CdHg3Se3Te (space group R3m), S_Te, 1 in 4
functional: PBEsol0
calculated maximum bandgap in the neighbourhood of the Fermi energy: 0.754 eV
calculated highest occupied to lowest unoccupied eigenvalue gap: 0.754 eV

PtSiS (space group Pca2_1)
functional: r2SCAN
remark: without LO-TO splitting
top zone-centre optical mode: 452 1/cm

MnFeSi4 (space group P4/mmm), Pb_Si (next to 4 Mn and 1 Si), 1 in 36
functional: PBEsol
remark: doubtful
cell spin magnetic moment: 4.259 μ_B

WCr8 (space group I4/mmm)
functional: r²SCAN+rVV10
density of states within about 0.2 eV of the Fermi energy: 0.574 states/eV per atom

Au3Ag5In4 (space group P3m1), neutral Ag_In (site 2 of 4), 48-atom cell, from the pure elements
functional: PBEsol
defect formation enthalpy ΔH_f: -0.18 eV

layered LiNbO2, As_Li, 1 in 8
functional: LDA+SOC
cell spin magnetic moment: 1.992 μ_B
highest spin magnetic moment among all atomic sites: 0.639 μ_B
largest orbital moment magnitude on any atom: 0.006 μ_B

Ru5Ir2Ni3 (space group P3m1), Mo_Ru (site 5 of 5), 20% Mo
functional: LDA
density of states within about 0.4 eV of the Fermi energy: 1.204 states/eV per atom
degree of spin polarisation around E_F: -17.01 %
cell spin magnetic moment: 1.328 μ_B
highest spin magnetic moment among all atomic sites: 0.532 μ_B

(010)-oriented TiNb2Mo3 surface (space group Amm2), 9.1 Å film
functional: AM05
remark: doubtful: it includes the strain energy of another functional's geometry
surface formation energy: 2.71 J/m2

Co3GaAl2 (space group P4/mmm), Hg substituting for Ga, 1 in 4
functional: HSE06
density of states within about 0.4 eV of the Fermi energy: 0.181 states/eV per atom

(001)-oriented AuSnSb surface (space group P2_13), 10.0 Å film
functional: WC
remark: doubtful: it includes the strain energy of another functional's geometry
surface formation energy: 0.59 J/m2

(101)-oriented Sc3Pt2In surface (space group P4/mmm), 9.4 Å film
functional: vdW-DF2
remark: doubtful: it includes the strain energy of another functional's geometry
surface formation energy: 1.13 J/m2

Ag2TeS (space group Cmc21), (100) surface, 6.7 Å film
functional: r2SCAN
ionisation energy: 4.92 eV

L12 Pt3Pb (space group Pm-3m)
functional: BEEF-vdW
V/N: 18.0 Å³/atom
experiment: volume 16.71 Å³/atom (diffraction)

(100)-oriented KGdTe4 surface (space group P4/nbm), 6.7 Å film
functional: HSE12s
electron affinity (EA): 3.91 eV

CsHg2GaSe4, (001)-oriented film, about 9 Å thick (on the ordered crystal's own axes), with Cu for the outermost Hg
functional: HSE06
remark: doubtful: a missing or small moment may come from starting with too little spin, or none
magnetic moment: 0.00 μB per atom

SrHg2InSb (space group C2/m)
functional: r2SCAN
V/N: 28.4 Å³/atom